WO2Cl2 (Fmm2)
functional: DFT-PBE
average volume per atom: 24 Å³ per atom

Sb₄Te₃ (R-3m)
functional: r2SCAN+rVV10
average volume per atom: 32 Å³ per atom
experimental value: volume 31.50 Å³/atom (293 K, diffraction)

Li₂BaMg₂Te₄ (C222)
functional: DFT-PBEsol
average volume per atom: 32 Å³ per atom

Hf₆CoSb₂ (P-62m)
functional: DFT-r2SCAN
average volume per atom: 20 Å³ per atom

Na₅Mn₆Sb₄As₂ (I4/mmm)
functional: DFT-PBE
average volume per atom: 23 Å³ per atom

CsMnFeS₃ (C222₁)
functional: DFT-HSE06
average volume per atom: 29 Å³ per atom

Ti₃VFe₂P₃ (Amm2)
functional: DFT-r2SCAN
average volume per atom: 13 Å³ per atom

La₂MoO₄F (I4/m), spin polarisation off
functional: DFT-PBE
average volume per atom: 15 Å³ per atom